| Crystal | Symmetry | System | Method | Remark | Result | measured |
|---|---|---|---|---|---|---|
| LiBeB2N3 | Cm | - | DFT-PBE | - | mass density 1.91 g/cc; energy relative to the most stable decomposition products 13 meV per atom; atomisation energy per atom 5.89 eV atom⁻¹ | - |
| orthorhombic TcTiSi₄ | #65 | - | DFT-r2SCAN | - | V/N 13.2 Å³ per atom | - |
| tetragonal MgTl₄Te₃ | #140 | - | r2SCAN+rVV10 | - | E_form -0.45 eV atom⁻¹ | - |
| cubic PtTcTi₂ | #225 | - | DFT-r2SCAN | - | V/N 15.0 Å³ per atom | - |
| orthorhombic Sn₂Rb₂S₅ | #63 | - | DFT-HSE06 | - | computed bandgap energy 3.20 eV | - |
| trigonal KAsF₆ | #156 | - | r2SCAN+rVV10 | without LO-TO splitting | highest optical phonon frequency at Γ 691 cm^-1 | KAsF6 (R-3): highest zone-centre phonon 703 cm⁻¹ (powder, infrared absorption) |
| BiRhTe | P213 | - | DFT-r2SCAN | without LO-TO splitting | highest optical phonon frequency at Γ 197 cm^-1 | - |
| α-Li₂O | - | - | PBEsol, of the electrons alone, at long wavelengths | - | refractive index 1.716; birefringence Δn 0.000 | refractive index 1.644 (antifluorite (C1), at 589 nm) |
| ScHf3Cd4 | I4/mmm | - | DFT-r2SCAN | - | V/N 21.0 Å³ per atom | - |
| orthorhombic SnNa₂As₂ | #36 | - | r2SCAN+rVV10 | - | energy relative to the most stable decomposition products 35 meV per atom | - |
| trigonal GaSeCl | #156 | - | a calculation of effective masses (r2SCAN on HSE06+D3's structure, without spin-orbit coupling) | - | avg. m_h* 1.25 m_0; electron DOS mass 0.23 m_0; smallest principal value of the conduction-band effective mass tensor 0.16 m_0; electron effective mass in the heaviest direction 0.49 m_0; CB to CB+1 separation ΔE at the CBM k-point 3.34 eV; DOS effective mass m_d* for holes 2.22 m_0 | - |
| ZnCN2 | I-42d | - | the Bethe-Salpeter equation (on r2SCAN's bands) | - | BSE binding energy of the lowest singlet exciton 0.798 eV; energy separation from S_1 to the first bright excitonic state 55 meV; splitting between the lowest singlet and the first non-dark singlet 55 meV; singlet–triplet energy gap ΔE_ST 481.7 meV | - |
| hexagonal SnNaAs | #186 | - | DFT-HSE06 | - | computed bandgap energy 0.72 eV | band gap 0.65 eV (powder, diffuse reflectance) |
| trigonal HfPdS₄ | #164 | - | optB86b-vdW | - | total magnetic moment per atom 0.00 μB/atom | - |
| monoclinic TlBSe₃ | #9 | - | DFT-HSE06 | - | computed bandgap energy 1.56 eV | - |
| tetragonal NiCa₂N₂ | #139 | - | r2SCAN+rVV10 | - | mass density 3.66 g/cc; atomisation energy per atom 4.68 eV atom⁻¹ | - |
| trigonal ZnCuSeBr | #156 | element: Cu | DFT-r2SCAN | - | average screening contribution to the Cu 2p3/2 shift 1.88 eV | - |
| ScZn3P3 | R3m | - | DFT-r2SCAN | - | low-frequency dielectric constant 32.1 | - |
| trigonal PtRb₂H₃Br₃ | #157 | - | r2SCAN+rVV10 | - | mass density 4.72 g/cc; atomisation energy per atom 3.08 eV atom⁻¹ | - |
| tetragonal HgK₂F₂ | #139 | - | G₀W₀@r2SCAN | - | computed difference between the direct and fundamental G0W0 band gaps without excitonic effects 1.84 eV | - |
| half-Heusler MgNaP | - | - | DFT-HSE06 | - | computed bandgap energy 2.38 eV | - |
| SnF3 | R-3 | - | the Bethe-Salpeter equation (on r2SCAN's bands) | - | BSE binding energy of the lowest singlet exciton 0.966 eV; energy separation from S_1 to the first bright excitonic state 0.000 meV; total oscillator strength f_tot of the first bright exciton 2.64 per nm³; singlet–triplet energy gap ΔE_ST 774.7 meV | - |
| hexagonal Cu₄Zr₃Si₂ | #189 | - | DFT-r2SCAN | - | E_form -0.56 eV atom⁻¹ | - |
| BeV2O6 | C2 | - | DFT-r2SCAN | - | V/N 11.7 Å³ per atom | - |